| formula | symmetry | case | functional | remark | result | measured |
|---|---|---|---|---|---|---|
| RhSbTe(100) surface | P213 | - | r²SCAN+rVV10 | - | ionization potential 4.9 eV | - |
| G-phase Sc6Ni16Ge7(311) surface | - | - | r2SCAN | - | surface energy 2.0 J m⁻² | - |
| Mg4TeSe3(221) surface | P-43m | - | r²SCAN+rVV10 | - | surface energy 0.7 J m⁻² | - |
| SnB2O3F2 | P31m | - | r²SCAN+rVV10 | - | E_form -2.6 eV atom⁻¹ | - |
| Sb2AsSe | Cm | - | r²SCAN+rVV10 | - | E_form 0.0 eV atom⁻¹ | - |
| CsNa5Bi2 | Immm | - | r²SCAN+rVV10 | - | E_form -0.5 eV atom⁻¹ | - |
| MnSn4(001) surface | I4/mmm | - | r2SCAN | on (001), next to Sn | dissociation barrier of adsorbed H2O (r2SCAN) 0.97 eV; r2SCAN activation energy for H2O dissociation from the gas phase 0.84 eV; H2O dissociation TS energy (r2SCAN) 0.839 eV | - |
| calcite-type aluminum orthoborate | - | - | r²SCAN+rVV10 | - | mean atomic volume 8 Å³/atom | volume 7.91 Å³/atom (diffraction) |
| Cd3Zn2TeSe4 | Imm2 | - | r²SCAN+rVV10 | - | bulk modulus B 55 GPa | - |
| SrV4O10(001) surface | P-1 | - | r²SCAN+U | - | cation-site H2O adsorption energy -0.50 eV; cation-site CO adsorption energy -0.15 eV; adsorption energy difference (CO minus H2O) at a metal or metalloid cation site 0.34 eV | - |
| Mn3Al2Si3O12 | Ia-3d | - | r²SCAN+U | without LO-TO splitting | top zone-centre optical mode 1030 cm-1 | - |
| Be2Sn2As3P | C2 | - | HSE06 | - | calculated direct band gap 1.53 eV; calculated E_g (with SOC) 1.26 eV; ρ 4.94 g cm⁻³; signed distance to the hull of all other phases (positive above) 6 meV per atom | - |
| brannerite-type zinc metavanadate | C2/m | - | r²SCAN+U | - | calculated direct band gap 2.67 eV | smallest direct gap 2.6 eV (powder, diffuse reflectance) |
| Rb3GaO3 | C2/m | - | r2SCAN | - | mean atomic volume 20 Å³/atom | - |
| Y3HfIr4 | P4/mmm | compare: mixture | RPBE | - | volume calculated with the RPBE functional 20.01 Å³/atom; formation energy computed using the RPBE functional -0.818 eV atom⁻¹ | - |
| LaPd5(11-20) surface | P6/mmm | - | RPBE | - | DFT-RPBE adsorption energy E_ads of H -0.588 eV; RPBE-calculated adsorption energy E_ads for CO -1.70 eV; RPBE adsorption energy of H relative to that of CO 1.11 eV | - |
| Mg7Pt2Au2 | I4/mmm | - | r2SCAN | - | mean atomic volume 18 Å³/atom | - |
| La2N | R-3m | - | r2SCAN | - | calculated electronic band gap 0.0 eV | - |
| Li18Ta17TcO36 | P3m1 | element: Li | r2SCAN | - | calculated band gap with one Li atom removed 0.99 eV | - |
| TeSO5 | P-1 | - | HSE06 | - | calculated direct band gap 4.91 eV; calculated E_g (with SOC) 4.59 eV | - |
| Co | Fm-3m | no spin | r2SCAN | - | mean atomic volume 10 Å³/atom | Co (Fm-3m): volume 11.13 Å³/atom (291 K, diffraction) |
| kesterite CuZn2InS4 | - | - | the study of doping limits (r²SCAN, against HSE06's band edges) | - | depth of the n-type pinning level below the bottom of the conduction band 0.38 eV; Fermi-level limit for hole doping, measured upward from the top of the valence band 0.43 eV | - |
| Tl2Ru2O7 | Fd-3m | (331) surface | r2SCAN | - | surface energy 1.0 J m⁻² | - |
| SrCe2Cu4Ge4 | Immm | - | r²SCAN+rVV10 | the magnetic order is undecided | magnetic moment per atom 0.0 Bohr magnetons per atom | - |